Calculated properties

1. Li2CoGeO4 (space group P2/m), -1% uniaxial strain along [010]: PBEsol unit-cell edge length a 5.092 angstrom, lattice constant b 2.829 angstrom, unit cell dimension c 5.205 angstrom, D_calc 4.962 g/cm3, ⟨d_NN⟩ 1.969 angstrom, shortest Ge nearest-neighbour distance 1.878 angstrom
2. MoCrSi2 (space group P21), -1.6% biaxial strain in the (100) plane: r2SCAN unit-cell edge length a 4.773 angstrom, lattice constant b 4.658 angstrom, unit cell dimension c 4.646 angstrom, D_calc 6.563 g/cm3, ⟨d_NN⟩ 2.350 angstrom, shortest Cr nearest-neighbour distance 2.305 angstrom
3. BiCaNi (space group Pnma): PBE unit-cell edge length a 7.459 angstrom, lattice constant b 4.609 angstrom, unit cell dimension c 7.852 angstrom
4. vanadium(IV) oxide (space group I4/m), no spin: PBE unit-cell edge length a 10.06 angstrom, unit cell dimension c 2.856 angstrom, D_calc 3.815 g/cm3, ⟨d_NN⟩ 1.846 angstrom [experimental value: VO2 (P21/c): density 4.65 g/cm³; VO2 (VO2 (A_H), I4/m): a = 8.476, c = 3.824 Å]
5. Ga4PAsSb2 (space group P3m1): PBEsol unit-cell edge length a 4.116 angstrom, unit cell dimension c 13.58 angstrom, D_calc 5.237 g/cm3, ⟨d_NN⟩ 2.488 angstrom
6. MoS2Te2Ti (space group P3m1): r2SCAN+D3(BJ) unit-cell edge length a 3.433 angstrom, unit cell dimension c 13.03 angstrom, D_calc 5.785 g/cm3, ⟨d_NN⟩ 2.530 angstrom
7. Ga3Al2Sb5 (space group R3m): PBE unit-cell edge length a 4.401 angstrom, unit cell dimension c 53.84 angstrom, D_calc 4.810 g/cm3, ⟨d_NN⟩ 2.692 angstrom, shortest Al nearest-neighbour distance 2.694 angstrom, maximum distance from Al to its first-shell neighbors 2.702 angstrom
8. Ge4Si3Sn (space group Amm2), -2.4% biaxial strain in the (010) plane: PBE unit-cell edge length a 3.969 angstrom, lattice constant b 8.258 angstrom, unit cell dimension c 11.26 angstrom, D_calc 4.442 g/cm3, ⟨d_NN⟩ 2.431 angstrom, shortest Sn nearest-neighbour distance 2.552 angstrom
9. AlBe (space group P-6m2), at 4 GPa: LDA unit-cell edge length a 2.652 angstrom, unit cell dimension c 3.883 angstrom, D_calc 2.527 g/cm3, ⟨d_NN⟩ 2.473 angstrom, shortest Be nearest-neighbour distance 2.473 angstrom, maximum distance from Be to its first-shell neighbors 2.652 angstrom
10. diamond-cubic germanium, at 1.5 GPa: LDA unit-cell edge length a 5.594 angstrom, D_calc 5.510 g/cm3, ⟨d_NN⟩ 2.422 angstrom [experimental value: Ge (cubic, Fd-3m) at ambient pressure: density 5.323 g/cm³ (298 K); Ge (diamond, Fd-3m) at ambient pressure: a = 5.658 Å (table headed low temperature)]
11. SnC3 (space group P-4m2): PBE unit-cell edge length a 2.982 angstrom, unit cell dimension c 4.666 angstrom, D_calc 6.193 g/cm3, ⟨d_NN⟩ 1.809 angstrom, shortest Sn nearest-neighbour distance 2.118 angstrom, maximum distance from Sn to its first-shell neighbors 2.118 angstrom
12. 24R-carborundum, +3% biaxial strain in the (0001) plane: PBEsol unit-cell edge length a 3.173 angstrom, unit cell dimension c 60.09 angstrom, D_calc 3.049 g/cm3, ⟨d_NN⟩ 1.895 angstrom, shortest C nearest-neighbour distance 1.894 angstrom, maximum distance from C to its first-shell neighbors 1.932 angstrom [experimental value: unstrained SiC (27R, R3m): a = 3.073, c = 67.86 Å; unstrained SiC (hexagonal, P63mc): density 3.2 g/cm³ (300 K)]
13. As5Co6GdNi3 (space group P63/mmc): PBE+U unit-cell edge length a 6.910 angstrom, unit cell dimension c 10.33 angstrom
14. diruthenium phosphide (space group Pnma): PBEsol unit-cell edge length a 5.826 angstrom, lattice constant b 3.836 angstrom, unit cell dimension c 6.928 angstrom, D_calc 9.999 g/cm3, ⟨d_NN⟩ 2.271 angstrom, shortest Ru nearest-neighbour distance 2.258 angstrom [experimental value: a = 5.902, b = 3.859, c = 6.896 Å (diffraction, on the paper's own axes), density 9.855 g/cm³ (x-ray)]
15. AlB3Ga2N6 (space group Amm2), at 3 GPa: PBE+D3(BJ) unit-cell edge length a 6.148 angstrom, lattice constant b 2.763 angstrom, unit cell dimension c 15.16 angstrom, D_calc 3.650 g/cm3, ⟨d_NN⟩ 1.562 angstrom, shortest Al nearest-neighbour distance 1.699 angstrom
16. CdEu4Ir (space group F-43m): PBE+U unit-cell edge length a 14.64 angstrom
17. NaTl-type LiZn: PBEsol unit-cell edge length a 6.040 angstrom, D_calc 4.360 g/cm3, ⟨d_NN⟩ 2.615 angstrom [experimental value: a = 6.222 Å (NaTl type (B32))]
18. O6Pb2SnTi (space group Fm-3m): PBEsol unit-cell edge length a 7.992 angstrom, D_calc 8.808 g/cm3, ⟨d_NN⟩ 2.134 angstrom, shortest O nearest-neighbour distance 1.949 angstrom, maximum distance from O to its first-shell neighbors 2.047 angstrom
19. zinc-blende aluminium arsenide (space group F-43m), at 6 GPa: PBE unit-cell edge length a 5.589 angstrom, D_calc 3.876 g/cm3, ⟨d_NN⟩ 2.420 angstrom, shortest As nearest-neighbour distance 2.420 angstrom, maximum distance from As to its first-shell neighbors 2.420 angstrom, (V − V_0)/V_0 -7.293 % [experimental value: AlAs (cubic, F-43m) at ambient pressure: a = 5.66 Å (single crystal, 300 K); AlAs (zincblende, F-43m) at ambient pressure: density 3.74 g/cm³ (300 K)]
20. Ba2Br6Eu (space group P42/mnm): PBE+U unit-cell edge length a 7.373 angstrom, unit cell dimension c 14.70 angstrom
21. B4N3P (space group P-6m2): PBE+D3(BJ) unit-cell edge length a 2.724 angstrom, unit cell dimension c 13.21 angstrom, D_calc 2.274 g/cm3, ⟨d_NN⟩ 1.572 angstrom
22. CaO8Ta2Zr (space group C2), -1.5% biaxial strain in the (100) plane: PBEsol unit-cell edge length a 6.818 angstrom, lattice constant b 10.57 angstrom, unit cell dimension c 4.919 angstrom, D_calc 7.572 g/cm3, ⟨d_NN⟩ 1.957 angstrom, shortest Zr nearest-neighbour distance 2.144 angstrom
23. Pb2Se2SnTe (space group P3m1), at 1.5 GPa: PBE unit-cell edge length a 4.391 angstrom, unit cell dimension c 10.76 angstrom, D_calc 7.569 g/cm3, ⟨d_NN⟩ 3.068 angstrom, ⟨d_NN⟩ (Pb site, 6-fold coordination) 3.118 angstrom
24. L12 Pt3Sn, at 7.5 GPa: r2SCAN unit-cell edge length a 3.988 angstrom, D_calc 18.43 g/cm3, ⟨d_NN⟩ 2.820 angstrom, shortest Sn nearest-neighbour distance 2.820 angstrom, maximum distance from Sn to its first-shell neighbors 2.820 angstrom, (V − V_0)/V_0 -3.044 % [experimental value: Pt3Sn (cP4, Pm-3m) at ambient pressure: a = 3.99 Å]